PBE+D3(BJ) run on Sn5ZnO6 (Pmm2), two-dimensional structure, 2 layers finished: computed band-gap energy = 1.15 eV
DFT-LDA run on Na2Sb2TeSe3 (Pm) finished: computed band-gap energy = 0.61 eV
PBE+D3 run on zincblende CdO (110) surface, 10.8 Å film finished: computed band-gap energy = 0.45 eV; vs experimental value: bulk CdO (Fm-3m): optical gap = 2.5 eV
r2SCAN+D3(BJ) run on Cd2ZnSSe2 (I-4m2), (100) surface, 8.4 Å film finished: computed band-gap energy = 1.94 eV
HSE06@PBE run on β-PtI2 (P21/c), (010) surface, 12.8 Å film finished: computed band-gap energy = 1.03 eV
LAK run on Li4NH (110) surface (I4_1/a), 3.4 Å film finished: computed band-gap energy = 1.27 eV
GGA-PBEsol run on α-LiGaO2 finished: computed band-gap energy = 3.97 eV; vs experimental value: LiGaO2 (Pna21): optical gap = 5.6 eV (at an unstated temperature, on a sample made by ion exchange)
HSE06@PBE run on AlSb (F-43m), (110) surface, 6.6 Å film finished: computed band-gap energy = 0.64 eV; vs experimental value: bulk AlSb (zincblende, F-43m): band gap = 1.6 eV (0 K)
HSE06 hybrid DFT run on YAl3N4 (R-3m) finished: computed band-gap energy = 1.34 eV
WC run on PtPdSi2 (100) surface (Pmn2_1), 7.1 Å film finished: computed band-gap energy = 0.00 eV
DFT-LDA run on Zn2SSe (P3m1), (11-20) surface, 3.8 Å film finished: computed band-gap energy = 2.76 eV
SCAN run on W2NbReS8, two-dimensional structure finished: computed band-gap energy = 1.84 eV